Cu$_{2}$CdO$_{4}$ (I4$_{1}$/a)
functional: HSE06, on the structure from r²SCAN+U, of the electrons alone, at long wavelengths
refractive index in HSE06: 2.720
birefringence in HSE06: 0.619

layered perovskite lanthanum dititanate (P2$_{1}$)
functional: HSE06, on the structure from r²SCANh, of the electrons alone, at long wavelengths
refractive index in HSE06: 2.177
birefringence in HSE06: 0.085

2H-molybdenum(IV) telluride (P6$_{3}$/mmc)
functional: HSE06, on the structure from r²SCAN+rVV10, of the electrons alone, at long wavelengths
refractive index in HSE06: 3.855
birefringence in HSE06: 1.382
measured: refractive index 4.84 (2H, at 1550 nm, in the basal plane, spectroscopic ellipsometry), size of the birefringence 1.54 (roughly, negative, for light of 1,550 nm, by spectroscopic ellipsometry, on exfoliated multilayer flakes)

Na$_{4}$Sr(CN$_{2}$)$_{3}$ (Im$\bar{3}$m)
functional: HSE06, on the structure from r²SCAN, of the electrons alone, at long wavelengths
refractive index in HSE06: 1.709
birefringence in HSE06: 0.000

NaSmRhTaO6 (P21/m)
functional: HSE06, on the structure from r²SCAN, of the electrons alone, at long wavelengths
refractive index in HSE06: 2.287
birefringence in HSE06: 0.035

Cs3LuHf2Ge3TeO16 (Cm)
functional: HSE06, on the structure from r²SCANh, of the electrons alone, at long wavelengths
refractive index in HSE06: 1.570
birefringence in HSE06: 0.013

La$_{2}$InN$_{3}$ (Pnma)
functional: HSE06, on the structure from r²SCAN, of the electrons alone, at long wavelengths
refractive index in HSE06: 2.773
birefringence in HSE06: 0.077

TiTaO4 (Pc)
functional: HSE06, on the structure from r²SCAN+U, of the electrons alone, at long wavelengths
refractive index in HSE06: 2.338
birefringence in HSE06: 0.096

Cr9O14 (R32)
functional: HSE06, on the structure from r²SCAN+U, of the electrons alone, at long wavelengths
refractive index in HSE06: 2.261
birefringence in HSE06: 0.042

Ti$_{3}$SnO$_{8}$ (C2/m)
functional: HSE06, on the structure from B3LYP, of the electrons alone, at long wavelengths
refractive index in HSE06: 1.979
birefringence in HSE06: 0.362

LuLF (I4$_{1}$/amd)
functional: HSE06, on the structure from r²SCAN, of the electrons alone, at long wavelengths
refractive index in HSE06: 1.447
birefringence in HSE06: 0.019
measured: LiLuF4 (scheelite, I41/a): refractive index 1.468 (at 632.8 nm, in the basal plane, 300 K)

LaCdGaTiO6 (Pc)
functional: HSE06, on the structure from r²SCANh, of the electrons alone, at long wavelengths
refractive index in HSE06: 2.195
birefringence in HSE06: 0.024

calciborite (CaB2O4) (Pccn)
functional: HSE06, on the structure from r²SCAN, of the electrons alone, at long wavelengths
refractive index in HSE06: 1.638
birefringence in HSE06: 0.084

Cr3O5 (P-1)
functional: HSE06, on the structure from r²SCAN+U, of the electrons alone, at long wavelengths
refractive index in HSE06: 2.323
birefringence in HSE06: 0.070

La$_{3}$RhO$_{7}$ (Cmcm)
functional: HSE06, on the structure from r²SCAN, of the electrons alone, at long wavelengths
refractive index in HSE06: 2.473
birefringence in HSE06: 0.077

ScAl$_{7}$P$_{8}$ (P$\bar{4}$m2)
functional: HSE06, on the structure from r²SCANh, of the electrons alone, at long wavelengths
refractive index in HSE06: 2.707
birefringence in HSE06: 0.029

MnTiO$_{4}$ (Cmmm)
functional: HSE06, on the structure from r²SCAN+U, of the electrons alone, at long wavelengths
refractive index in HSE06: 2.679
birefringence in HSE06: 0.294